Simulation summary

We ran AM05 on tetragonal SiS2 (space group I-42d) and found that its calculated smallest direct gap is 3.042 eV.
We ran DFT-r2SCAN on tetragonal InAl3Sb2As2 (space group P-4m2) and found that its calculated smallest direct gap is 1.309 eV.
When MgHgS2 (space group P-4m2) (on the lattice of CdHgS2) is calculated with DFT-PBEsol, the calculated smallest direct gap is 0.946 eV.
When zinc-blende GaAs (space group F-43m) (at 2 GPa) is calculated with DFT-r2SCAN, the calculated smallest direct gap is 1.146 eV. When GaAs (sphalerite, F-43m) at ambient pressure is measured, the band gap is 1.43 eV (at Γ).
When tetragonal lanthanum oxychloride (space group P4/nmm) is calculated with vdW-DF-cx, the calculated smallest direct gap is 3.980 eV.
We ran HSE06@PBE on tetragonal InAl2N3 (space group I-4m2) (-4.5% (001) biaxial strain, out-of-plane dimension fixed) and found that its calculated smallest direct gap is 3.381 eV.
When antifluorite lithium telluride (under 3 GPa pressure) is calculated with DFT-PBE, the calculated smallest direct gap is 3.538 eV.
We ran mBJ on layered lithium cobalt oxide (space group R-3m) (under biaxial strain of +1.5% in the (0001) plane) and found that its calculated smallest direct gap is 3.900 eV.
When delafossite silver indium oxide (space group R-3m) (under 8 GPa pressure) is calculated with DFT (LDA), the calculated smallest direct gap is 1.181 eV. As measured, AgInO2 (3-layer polytype, R-3m) at ambient pressure has a smallest direct gap of 3.0 eV (powder, diffuse reflectance).
When B1 sodium chloride is calculated with HSE06@PBE, the calculated smallest direct gap is 6.484 eV. In experiments on it, the band gap is 9.0 eV (approximate, optical absorption).
We ran DFT-PBE on rhombohedral TiSiC2 (space group R3m) (under biaxial strain of +1.5% in the (0001) plane) and found that its calculated smallest direct gap is 1.413 eV.
We ran DFT-PBEsol on zinc-blende ZnO (under biaxial strain of +2.4% in the (001) plane) and found that its calculated smallest direct gap is 0.473 eV. As measured, unstrained ZnO (zinc blende, F-43m) has a band gap of 3.27 eV.
When trigonal AlBPSb (space group P3m1) is calculated with rSCAN, the calculated smallest direct gap is 1.430 eV.
We ran DFT-PBEsol on trigonal ordered Ge0.25Si0.75 (space group P3m1) (under uniaxial strain of -0.5% in the [0001] direction) and found that its calculated smallest direct gap is 0.581 eV.
When rock-salt barium selenide (space group Fm-3m) (+1% (001) biaxial strain, out-of-plane dimension fixed) is calculated with GW (G0W0@PBE), the calculated smallest direct gap is 3.283 eV. When unstrained BaSe (NaCl structure, Fm-3m) is measured, the smallest direct gap is 3.66 eV (2 K, at X).
We ran PBE+D3 on GaAlN2 (space group P4/mmm) and found that its calculated smallest direct gap is 2.190 eV.
When PtS (space group P42/mmc) is calculated with GW (G0W0@PBEsol), the calculated smallest direct gap is 1.329 eV. When it is measured, the optical gap is 0.8 eV (298 K).
We ran HSE06@PBE on C (space group Fd-3m) and found that its calculated smallest direct gap is 6.953 eV. Experimentally, it has a smallest direct gap of 7.12 eV (diamond, onset of direct absorption, natural diamond, optical absorption).
We ran PBE0@PBE on rhombohedral NaAsCO (space group R3m) and found that its calculated smallest direct gap is 4.516 eV.
When vacancy-ordered double perovskite cesium hexachlorostannate is calculated with HSE06@PBE, the calculated smallest direct gap is 4.034 eV. As measured, it has an optical gap of 4.39 eV (powder, UV-vis absorption edge).
We ran HSE06@PBE on tetragonal InGaAl2P4 (space group I-42m) and found that its calculated smallest direct gap is 2.423 eV.
When HfSiC2 (space group R3m) (+1.2% biaxial strain in the (0001) plane) is calculated with DFT-HSE06, the calculated smallest direct gap is 2.175 eV.
When SiGe (space group P-6m2) is calculated with GFN1-xTB (tight binding), the calculated smallest direct gap is 1.180 eV.
When antifluorite rubidium telluride (space group Fm-3m) (under uniaxial strain of -3% in the [001] direction, other dimensions fixed) is calculated with DFT-PBEsol, the calculated smallest direct gap is 2.200 eV.
When cubic cesium cadmium chloride is calculated with GW (G0W0@PBE), the calculated smallest direct gap is 4.228 eV. Experimentally, CsCdCl3 (P63/mmc) has an optical gap of 4.75 eV (optical absorption).
When rock-salt rubidium chloride (under 1 GPa pressure) is calculated with DFT-PBEsol, the calculated smallest direct gap is 5.064 eV. In the lab, RbCl (rock salt, Fm-3m) at ambient pressure shows a band gap of 8.5 eV (mostly low-temperature values).
We ran HSE06@PBE on B2PSb (space group R3m) (+3% biaxial strain in the (0001) plane) and found that its calculated smallest direct gap is 1.791 eV.
We ran HSE06@PBE on tetragonal ordered Mg0.5Zn0.5O (space group P4/mmm) (applied [001]–[100] shear of +3%) and found that its calculated smallest direct gap is 4.465 eV. As measured, Mg0.5Zn0.5O (alloy, P63mc) has a band gap of 4.5 eV (film).
We ran HSE06@PBE on zinc-blende ZnSe (space group F-43m) (under biaxial strain of +1.5% in the (001) plane) and found that its calculated smallest direct gap is 2.230 eV. When unstrained ZnSe (cubic, F-43m) is measured, the band gap is 2.8 eV.
We ran DFT-PBEsol on 6H-silicon carbide (under uniaxial strain of -0.8% in the [0001] direction) and found that its calculated smallest direct gap is 3.023 eV. When unstrained SiC (3C, F-43m) is measured, the smallest direct gap is 5.8 eV (X5v-X1c critical point transition, assigned with band calculation, reflectivity).
We ran DFT-HSE06 on tetragonal PbFBr (space group P4/nmm) (fixed BaFBr cell) and found that its calculated smallest direct gap is 3.358 eV.
When Ba2PI (space group R-3m) is calculated with DFT-PBEsol, the calculated smallest direct gap is 1.124 eV.